{"formula": "Ag9Mg3Y2", "sg": "C222", "xc": "r2SCAN meta-GGA", "volume per atom [Å³/atom]": 20}
{"formula": "MoMnBaO6", "sg": "P312", "xc": "r2SCAN+U", "volume per atom [Å³/atom]": 14}
{"formula": "LaPtSi2", "sg": "Cmcm", "xc": "r2SCAN meta-GGA", "volume per atom [Å³/atom]": 20}
{"formula": "PdRh5Y6", "sg": "Cmmm", "xc": "r2SCAN meta-GGA", "volume per atom [Å³/atom]": 20}
{"formula": "K3Sr2OsO6", "sg": "C2/m", "xc": "r2SCAN meta-GGA", "volume per atom [Å³/atom]": 16}
{"formula": "UMnNa2N4", "sg": "P2/m", "xc": "r2SCAN meta-GGA", "volume per atom [Å³/atom]": 12}
{"formula": "Nb3Rh3Pt2", "sg": "Pmmm", "xc": "r2SCAN meta-GGA", "volume per atom [Å³/atom]": 15}
{"formula": "Cs", "sg": "I41/amd", "xc": "r2SCAN meta-GGA", "volume per atom [Å³/atom]": 126, "lab value": "Cs (Im-3m): volume 111.66 Å³/atom (78 K, diffraction)"}
{"formula": "PuSF", "sg": "P4/nmm", "xc": "r2SCAN meta-GGA", "volume per atom [Å³/atom]": 18}
{"formula": "InBaF6", "sg": "P2/c", "xc": "r2SCAN meta-GGA", "volume per atom [Å³/atom]": 15}
{"formula": "FeNi3Ir2", "sg": "P-1", "xc": "r2SCAN meta-GGA", "volume per atom [Å³/atom]": 12}
{"formula": "Ni4LaCaSi2", "sg": "P-6m2", "xc": "r2SCAN meta-GGA", "volume per atom [Å³/atom]": 17}
{"formula": "U2CeLi3Se6", "sg": "C2/m", "xc": "r2SCAN meta-GGA", "volume per atom [Å³/atom]": 25}
{"formula": "HfPuF7", "sg": "P2_1", "xc": "r2SCAN+U", "volume per atom [Å³/atom]": 17}
{"formula": "NiBO3", "sg": "R-3c", "xc": "r2SCAN+U", "volume per atom [Å³/atom]": 8}
{"formula": "ReRa2KO6", "sg": "P2_1/c", "xc": "r2SCAN meta-GGA", "volume per atom [Å³/atom]": 17}
{"formula": "Pd9LaBa2", "sg": "R-3m", "xc": "r2SCAN meta-GGA", "volume per atom [Å³/atom]": 20}
{"formula": "WV2S6", "sg": "C2/m", "xc": "r2SCAN+rVV10", "volume per atom [Å³/atom]": 18}
{"formula": "TaMnSr2O6", "sg": "I4/mmm", "xc": "r2SCAN+U", "volume per atom [Å³/atom]": 13}
{"formula": "NiSc3Si2", "sg": "Pnma", "xc": "r2SCAN meta-GGA", "volume per atom [Å³/atom]": 18}
{"formula": "CePb2Cs3Se6", "sg": "C2/m", "xc": "r2SCAN+rVV10", "volume per atom [Å³/atom]": 34}
{"formula": "Sc4SiCSb", "sg": "Cmcm", "xc": "r2SCAN meta-GGA", "volume per atom [Å³/atom]": 20}
{"formula": "Ga4Sc2La", "sg": "Immm", "xc": "r2SCAN meta-GGA", "volume per atom [Å³/atom]": 22}
{"formula": "MgAgF4", "sg": "P2_1/c", "xc": "r2SCAN meta-GGA", "volume per atom [Å³/atom]": 13}